First-principles data

Formula & Symmetry & Method & r2SCAN band gap with spin-orbit coupling [eV] & lab value \\
\hline
NaCuZrSe3 & Pnma & r²SCAN+SOC & 0.49 & band gap 1.0 eV (powder, diffuse reflectance) \\